First-principles data

Q: What does PET-MAD-S 1.6 (machine-learned potential) give for InSe (space group Pnnm)?
A: The average lattice thermal conductivity at 300 K is 4.888 W m-1 K-1 and the orientation-averaged phonon thermal conductivity at 300 K for isotopically pure material is 4.961 W m-1 K-1.
In experiments on InSe (R3m), the thermal conductivity is 0.76 W/(m K) (along c, 295 K, time-domain thermoreflectance).

Q: What does PET-OMat-S+D3(BJ) (machine-learned potential) give for In3Ga3Sb2P4 (space group Cm)?
A: The formation enthalpy is -0.16 eV per atom.

Task: estimate the DFT-PBEsol result for K3H2F (space group Immm) (at 4.5 GPa).
Answer: static dielectric constant ε$_{0}$ 5.5

Task: estimate the vdW-DF2 result for TaAg (space group C2/m).
Answer: DOS within ~0.4 eV of E$_{F}$ 0.901 states/eV per atom